orthorhombic Ba2SiO4 (Pnma), on the r2SCAN structure by G₀W₀@HSE06 => theoretical least direct gap 7.87 eV
orthorhombic ZnSiN2 (Pna21), on the r2SCAN structure by an optimally tuned hybrid with spin-orbit coupling => theoretical least direct gap 5.75 eV
layered perovskite Sr2RuO4 (I4/mmm) by DFT-r2SCAN => elastic constant C33 252 GPa, elastic constant C44 64.7 GPa, elastic constant C66 58.1 GPa [expt.: C33 257.2 GPa (tetragonal layered perovskite, single crystal, 4 K, resonant ultrasound spectroscopy), C44 69.5 GPa (tetragonal layered perovskite, single crystal, 4 K, resonant ultrasound spectroscopy), C66 61.2 GPa (300 K, resonant ultrasound spectroscopy)]
Bi3(TeO6)(BO3) (P63) by DFT-r2SCAN => formation energy -1.56 eV/atom
gray As (No. 166) by r2SCAN+D4 => isotropic shear modulus 26.0 GPa, isotropic Young's modulus 64.1 GPa, isotropic Poisson's ratio 0.231, elastic constant C11 136 GPa, elastic constant C12 47.2 GPa, elastic constant C13 31.6 GPa [expt.: Young's modulus 75.8 GPa, C11 123.6 GPa (295 K, quoted from Pace et al.), C12 30.3 GPa (single crystal, ultrasonic pulse echo), C13 62.3 GPa (295 K, quoted from Pace et al.)]
cubic NaClO3 by r2SCANh => isotropic shear modulus 16.0 GPa, isotropic Young's modulus 41.1 GPa, isotropic Poisson's ratio 0.280, elastic constant C11 59.6 GPa, elastic constant C12 17.0 GPa, elastic constant C13 17.0 GPa [expt.: shear modulus 13.56 GPa (cubic, 298 K, Hill average of single-crystal constants, resonance), Poisson's ratio 0.271 (cubic, 298 K, Hill average of single-crystal constants, ultrasonic pulse), C11 49 GPa (single crystal, diffuse X-ray scattering), C12 14.7 GPa (cubic)]
CsCl-type CsI by AM05 => lattice constant a 4.618 Å [expt.: a = 4.57 Å (298 K)]
Ni3TeO6 (R3) by vdW-DF3-opt2 => formation energy -0.94 eV/atom [expt.: formation enthalpy -1265 kJ/mol (powder, 298 K, transpiration vapour pressure)]
BaB6 (No. 221) by rev-vdW-DF2 => volume 11.0 Å³/atom [expt.: volume 11.11 Å³/atom (diffraction)]
GdSi (No. 62) by r2SCAN0 => volume 22.3 Å³/atom [expt.: volume 22.12 Å³/atom (diffraction)]
Cs2AgBiBr6 (Fm-3m) by r2SCAN+D4 => volume 36.0 Å³/atom
Ta2SrO6 (No. 62), at the r2SCAN geometry by an optimally tuned hybrid with spin-orbit coupling => theoretical least direct gap 5.45 eV [expt.: band gap 4.4 eV (orthorhombic)]
diamond cubic Si (Fd-3m) by optB86b-vdW => volume 20.3 Å³/atom [expt.: volume 20.02 Å³/atom (diffraction)]
α-La2S3 by vdW-DF-cx => longitudinal speed of sound 5.00 km/s, transverse speed of sound 2.72 km/s, Debye temperature 311 K [expt.: Debye temperature 317 K (α)]
melilite-type CdSr2Ge2OS6 by r2SCAN+D4 => volume 24.0 Å³/atom
orthorhombic BaCO3 (No. 62) by r2SCAN+D3 => formation energy -2.48 eV/atom [expt.: formation enthalpy -1219 kJ/mol (witherite, 298 K)]
KCN (No. 59) by vdW-DF2 => volume 22.9 Å³/atom
alunite (KAl3S2O14H6) by AM05 => longitudinal speed of sound 6.44 km/s, transverse speed of sound 4.07 km/s, Debye temperature 612 K
cubic SnNb3 by vdW-DF3-opt2 => longitudinal speed of sound 4.93 km/s, transverse speed of sound 1.94 km/s, Debye temperature 247 K [expt.: Debye temperature 228 K (A15, calorimetric, specific heat)]
AgPd(IO3)3 (P-1), on the r2SCAN structure by evGW0 => theoretical least direct gap 4.00 eV
Fe2B2O5 (No. 2) by optB88-vdW => lattice constant a 3.126 Å, lattice constant b 6.482 Å, lattice constant c 8.899 Å, cell angle α 102.71 degrees, cell angle β 88.05 degrees, cell angle γ 94.62 degrees [expt.: a = 3.231, b = 6.157, c = 9.355 Å (single crystal, single-crystal diffraction, on the paper's own axes)]
orthorhombic CoHoO3 by optB86b-vdW => formation energy -2.54 eV/atom
orthorhombic PdSe2 by HSE06+D3 => lattice constant a 5.700 Å, lattice constant b 5.817 Å, lattice constant c 7.551 Å [expt.: a = 5.77, b = 5.91, c = 7.73 Å (orthorhombic puckered pentagonal layered, single crystal, 300 K, Pbca setting, single-crystal X-ray diffraction, on the paper's own axes)]
Ti2Sm2O5S2 (No. 139), at the r2SCAN geometry by an optimally tuned hybrid (remark: 4f levels left out) => theoretical band gap 2.49 eV [expt.: band gap 2.13 eV]